Sn2Ge2SSe3 (space group R-3m) was studied in PBEsol, where its computed band gap equals 0.00 eV.
Mn2Te3 (space group R-3c) (+1.6% biaxial strain in the (0001) plane, other dimensions held) was studied in r2SCAN, where its computed band gap equals 0.00 eV.
Within HSE06@PBE, Mg3ZnO4 (space group Pm-3m) (+1.2% uniaxial strain along [111]) is found to have a computed band gap of 4.15 eV.
Sc₃V₃Tl₂C₂ (space group P4̄m2) (+1% biaxial strain parallel to (110)) was studied in PBEsol, where its computed band gap equals 0.00 eV.
BaZnOSe (space group Pm) was studied in HSE06, where its computed band gap equals 1.93 eV.
Within r2SCAN, Ti₈Al₄CN₃ (space group P3̄m1) is found to have a computed band gap of 0.00 eV.
Within HSE06, ZrNF (space group P4̄3m) is found to have a computed band gap of 3.75 eV.
Pt4GeSi (space group C2/m) (at 6 GPa) was studied in LDA (VWN), where its computed band gap equals 0.00 eV.
A sheet of TiSe2 (+2.4% biaxial strain in its plane) was studied in PW91, where its computed band gap equals 0.00 eV.
ordered BaZr₀.₅Ti₀.₅O₃ (space group Fm3̄m) was studied in PBEsol, where its computed band gap equals 2.34 eV. As measured, BaZr0.5Ti0.5O3 (alloy, Pm-3m) has a band gap of 3.3 eV (diffuse reflectance).
Ta₂WCN₂ (space group Amm2) (+2.4% biaxial strain parallel to (100)) was studied in RPBE, where its computed band gap equals 0.00 eV.
ZrW₃Si₄ (space group Pmm2) (under uniaxial strain of +1% in the [010] direction) was studied in PBE, where its computed band gap equals 0.00 eV.
Within HSE06@PBE, SnC₂O₆ (space group C222) is found to have a computed band gap of 4.01 eV.
Within HSE06, HgZn₂Sn₃P₆ (space group P4̄m2) (+3% biaxial strain parallel to (001)) is found to have a computed band gap of 0.57 eV.
tetragonal KHF₂ (under uniaxial strain of -0.75% in the [110] direction) was studied in HSE06+D3(BJ), where its computed band gap equals 9.37 eV.
Rb₂SbBr₆ (space group Fm3̄m) was studied in PBEsol, where its computed band gap equals 0.00 eV.